DFT results

monoclinic V$_2$B$_2$O$_5$ (space group P2$_1$/c, #14) / r2SCAN+U / calculated band gap: 2.7 eV
rhombohedral Ir$_2$Ba$_3$O$_9$ (space group R$\bar{3}$c, #167) / r2SCAN meta-GGA / calculated band gap: 1.1 eV
rhombohedral InAlB$_2$O$_6$ (space group R$\bar{3}$, #148) / DD-RSH-CAM with spin-orbit coupling / calculated band gap: 7.9 eV
orthorhombic CuF$_2$·2H$_2$O (space group Pna2$_1$, #33) / r2SCAN meta-GGA / calculated band gap: 1.6 eV
triclinic HfAlF$_7$ (space group P$\bar{1}$, #2) / r2SCAN+rVV10 / calculated band gap: 7.4 eV
cubic beryllia (BeO) (space group F$\bar{4}$3m, #216) / HSE06 hybrid DFT / calculated band gap: 8.7 eV; vs experiment: BeO (P63mc): band gap 10.4 eV
trigonal MoRuBa$_3$LiO$_9$ (space group P$\bar{3}$m1, #164) / r2SCAN+U+rVV10 / calculated band gap: 1.5 eV
hexagonal CuLa$_3$S$_5$ (space group P6$_3$/mcm, #193) / HSE06 hybrid DFT / calculated band gap: 1.6 eV
Y2IrSe5 (space group P21/m) / r2SCAN+rVV10 / calculated band gap: 0.0 eV
orthorhombic ZrAgNSe (space group Pmn2$_1$, #31) / r2SCAN meta-GGA / calculated band gap: 1.3 eV
cubic CuAg$_3$TeS (space group I2$_1$3, #199) / HSE06+D3 / calculated band gap: 1.0 eV
orthorhombic Y$_2$Te$_2$S (space group Pnma, #62) / r2SCAN+rVV10 / calculated band gap: 0.1 eV
Bi2Zr2O7 (space group Fd-3m) / G0W0 with spin-orbit coupling / calculated band gap: 3.6 eV; vs experiment: Bi2Zr2O7 (defect fluorite, Fm-3m): band gap 2.27 eV (powder, UV-Vis-NIR diffuse reflectance)
α-stannous oxide (space group P4/nmm, #129) / HSE06 hybrid DFT / calculated band gap: 0.3 eV; vs experiment: band gap 0.7 eV (indirect, optical absorption)
tetragonal SnIn$_4$Sb$_2$Se (space group I$\bar{4}$2m, #121) / r2SCAN+rVV10 / calculated band gap: 0.0 eV
trigonal Rh$_2$Ga$_3$FeCu$_4$O$_{11}$ (space group P3m1, #156) / r2SCAN+U / calculated band gap: 1.3 eV